Simulation summary

| compound | symmetry | case | functional | remark | result | measured |
|---|---|---|---|---|---|---|
| Mn2GaAl | Pmmm | spins ferromagnetic | RPBE | - | mean atomic volume 13.8 Å3/atom | - |
| indium monophosphide | - | - | AM05 | - | bulk modulus K 65 GPa | bulk modulus 71.1 GPa (zincblende, ultrasonic) |
| half-Heusler ZrNiGe | - | - | MACE-MPA-0 (machine-learned potential) | - | formation energy -0.74 eV atom⁻¹ | - |
| CaMgZr2P4 | P4/mmm | - | MACE-MPA-0 (machine-learned potential) | - | C44 38.18 GPa; VRH Poisson's ratio 0.251; speed of sound (longitudinal, polycrystalline) 6.449 km/s; S-wave velocity of the polycrystalline material 3.718 km/s; Debye temperature (elastic) 455.4 K | - |
| NbMnB2 | Amm2 | - | DFT (r2SCAN) | - | computed E_gap 0.00 eV | - |
| Ga3O4 | Fd-3m | - | DFT (r2SCAN) | - | formation energy -1.77 eV atom⁻¹ | - |
| ordered In0.2Al0.8Sb | R3m, rhombohedral | - | DFT (PBEsol) | - | mass per unit volume 4.551 g/cm³; mean nearest-neighbour (NN) spacing 2.681 Å; cell length a 4.411 Å; c-axis lattice parameter 54.02 Å; mean distance between the aluminum site and the 4 closest atoms 2.684 Å | - |
| LaRh3Si2 | P6/mmm, hexagonal | - | PET-MAD-S 1.6 (machine-learned potential) | - | lowest zone-center optical phonon frequency (negative if imaginary) 63.26 cm-1 | - |
| ordered Sn0.5Ge0.5Se0.5Te0.5 | Pmn2_1, orthorhombic | - | DFT (r2SCAN) | - | computed E_gap 0.33 eV | - |
| Gd3InP3 | Pnma, orthorhombic | - | PBE+U | - | cell length a 11.61 Å; b-axis lattice constant 3.926 Å; c-axis lattice parameter 14.75 Å | - |
| Ga2Al2GeO8 | C2/m | +1% uniaxial strain along [010], other dimensions held | HSE06@PBE | - | computed E_gap 4.76 eV | - |
| silicon(IV) oxide | Cmcm, orthorhombic | under biaxial strain of +0.5% in the (100) plane | DFT (r2SCAN) | - | longest O–neighbour distance in the first coordination sphere 1.611 Å; perpendicular strain ε⊥ along the (100) normal -1.862 % | - |
| ScHfH4 | R-3m, rhombohedral | - | DFT (PBE) | - | mean atomic volume 8.7 Å3/atom | - |
| Au | Fm-3m | - | DFT (PBEsol) | - | C44 37.34 GPa; VRH Poisson's ratio 0.430; speed of sound (longitudinal, polycrystalline) 3.302 km/s; S-wave velocity of the polycrystalline material 1.154 km/s; Debye temperature (elastic) 151.0 K | C44 42 GPa (fcc), Poisson's ratio 0.42 (fcc, as drawn), longitudinal speed of sound 3.24 km/s (polycrystal, 295 K), transverse speed of sound 1.19 km/s (fcc), Debye temperature 164 K (calorimetric) |
| Cd4SnSiO8 | F-43m | - | HSE06@PBE | - | computed minimum direct band gap 2.119 eV | - |
| ordered In0.4Ga0.6As | R3m, rhombohedral | lattice fixed to that of In2Ga3P5 | DFT (PBEsol) | - | electron band mass 0.05 m_0 | - |
| PbSnO2 | - | freestanding sheet, +2% in-plane uniaxial strain perpendicular to the shortest lattice vector | MS2 | - | orientationally averaged effective hole mass (harmonic average) 4.342 m_0 | - |
| aluminium nitride | Fm-3m, cubic | - | HSE03 | - | computed minimum direct band gap 6.818 eV | AlN (F-43m): smallest direct gap 5.93 eV (film, spectroscopic ellipsometry) |
| PtCoPd | P3m1, trigonal | lattice fixed to that of FeCoPd | DFT (PBE) | - | net magnetization 0.84 μB per atom | - |
| Hf3Nb2N5 | R-3m, rhombohedral | +1% uniaxial strain parallel to [1-100] | DFT (PBEsol) | - | mean atomic volume 11.0 Å3/atom | - |
| ScAlO3 | R3 | - | DFT (PBEsol) | - | mean atomic volume 10.0 Å3/atom | ScAlO3 (Pnma): volume 9.30 Å³/atom (293 K, diffraction) |
| KLaTi2O6 | P4/mmm, tetragonal | under biaxial strain of +2% in the (001) plane | DFT (r2SCAN) | - | computed minimum direct band gap 2.372 eV | - |
| Li2HfWO6 | P4/m | - | DFT (PBEsol) | without LO-TO splitting | top zone-centre optical mode 883 cm-1 | - |
| orthorhombic platinum monogermanide | - | under biaxial strain of +2.25% in the (001) plane | DFT (PBEsol) | - | electronic density of states near the Fermi level (within about 0.2 eV) 0.245 states/eV per atom | - |
| AuCuSn2 | P-3m1, trigonal | - | PBEsol+D3(BJ) | - | electronic density of states near the Fermi level (within about 0.4 eV) 0.326 states/eV per atom | - |
| lithium strontium orthosilicate | P3_121, trigonal | +3.38% [11-20]/[1-100] shear strain | DFT (PBEsol) | - | strain energy 2.240 meV atom⁻¹; shear stress τ 1.872 GPa | - |
| ordered Cd0.5Zn0.5S0.75Se0.25 | Pm, monoclinic | - | PBE+D3 | - | orientationally averaged effective hole mass (harmonic average) 0.338 m_0 | - |
| L12 PdCu3 | - | - | DFT-LDA | - | mean atomic volume 11.7 Å3/atom | volume 12.56 Å³/atom (diffraction) |
| Li2Mn3NbO8 | Cc, monoclinic | - | DFT (r2SCAN) | - | computed Eg sampled on the k-grid (possibly larger than the full-zone gap, set to 0 when less than 0.1 eV) 1.01 eV | - |
| zirconium nitride fluoride | F-43m, cubic | -0.5% uniaxial strain parallel to [001] | DFT (PBEsol) | - | static εr 34.5 | - |
| Si3GeSn2 | I-4m2, tetragonal | pressurized to 3 GPa | SevenNet-l3i5 (machine-learned potential) | - | lowest zone-center optical phonon frequency (negative if imaginary) 72.80 cm-1 | - |
| Ca3FeN3 | P6_3/m, hexagonal | - | DFT (PBEsol) | - | mass per unit volume 3.358 g/cm³; mean nearest-neighbour (NN) spacing 2.045 Å; cell length a 7.107 Å; c-axis lattice parameter 4.931 Å; mean distance between the calcium site and the 6 closest atoms 2.566 Å | - |